YPt in Cmcm was studied in phonons alone in PBEsol, at 300 K, where its electron mean free path at room temperature equals 8.3 nm.
Within HSE06, CsYCdSe<sub>3</sub> in Cmcm is found to have a theoretical E<sub>g</sub>^dir of 3.10 eV. When it is measured, the optical gap is 2.54 eV (for light along the 11.1 Å axis, at an unstated temperature, by optical absorption, on a single crystal).
Na<sub>2</sub>O in Fm-3m was studied in rev-vdW-DF2, where its formation enthalpy equals -1.3 eV atom⁻¹. When it is measured, the formation enthalpy is -418 kJ/mol (C1 (antifluorite), 298 K).
BaIn4I6 in C2/m was studied in r2SCAN+rVV10, where its net spin moment equals 0.0 μB per atom.
Within an optimally tuned hybrid (PBE-based), InSeI in R3m is found to have a tuned SR EXX fraction of 43.5 % and a spread Ω of the Wannier function used in the optimal tuning of 2.37 Å².
ThNiAl in P-62m was studied in phonons alone in PBEsol, at 300 K, where its electron mean free path at room temperature equals 6.3 nm.
Within PBEsol, NaPd<sub>3</sub>H<sub>2</sub> in Cmmm is found to have a superconducting coherence length in the clean limit of 216 nm, a product λ⟨ω²⟩ of EPC constant and mean square phonon frequency of 1525 meV², a superconducting gap variation over the Fermi surface of 125 %, a clean-limit London penetration depth of 53 nm and a logarithmic average phonon frequency ω<sub>log</sub> of 33.9 meV.
TiVH3 in P4/nmm (element: H) was studied in PBEsol, harmonic, where its minimum PBEsol ω<sub>opt</sub> at Γ (< 0 if imaginary) equals 170 1/cm, its PBEsol maximum zone-center phonon frequency without the nonanalytic term equals 1398 1/cm, its minimum phonon wavenumber over wave vectors that double the unit cell (DFT-PBEsol, negative when imaginary) equals 84 1/cm, its most negative phonon frequency (PBEsol, 0 if no imaginary modes) equals 0 1/cm, its upper edge of the PBEsol phonon spectrum equals 1437 1/cm and its average phonon frequency (PBEsol) equals 867 1/cm.
Within r2SCAN, Tl<sub>2</sub>CoPt<sub>3</sub>Se<sub>6</sub> in P-3m1 is found to have a net spin moment of 0.0 μB per atom.
Within r2SCAN+rVV10, LuAgSe<sub>2</sub> in P-3m1 (remark: without LO-TO splitting) is found to have a highest-frequency Γ mode without LO–TO splitting of 176 1/cm.
Within strained cells' levels (r2SCAN, without spin-orbit coupling), LiRhS<sub>2</sub> in R-3m (temperature: 300, bands: hse06, carriers: holes, doping: 19) is found to have a deformation potential constant for holes of 0.6 eV.
Within PBEsol, ScNbGaC in P6<sub>3</sub>mc is found to have a constant-volume pressure rise per kelvin at room temperature from DFT-PBEsol of 2.98 MPa/K.
UO<sub>2</sub>Br<sub>2</sub> in Cmmm was studied in r2SCAN+D4, where its atomic volume equals 26 Å3/atom.
Na<sub>2</sub>Sr<sub>2</sub>Ti<sub>4</sub>VSi<sub>2</sub>O<sub>16</sub>(PO<sub>4</sub>) in C2 was studied in r2SCAN, where its signed distance to the hull of all other phases (positive above) equals 23 meV atom⁻¹.
NaTlO in Cm was studied in G0W0 from r2SCAN (with r2SCAN's spin-orbit coupling added), where its theoretical G0W0+SOC direct band gap equals 2.73 eV and its theoretical difference between the direct and fundamental band gaps (G0W0+SOC) equals 0.31 eV.
Sn(SeO<sub>3</sub>)<sub>2</sub> in P2<sub>1</sub>/c was studied in HSE06, where its theoretical E<sub>g</sub>^dir equals 5.25 eV.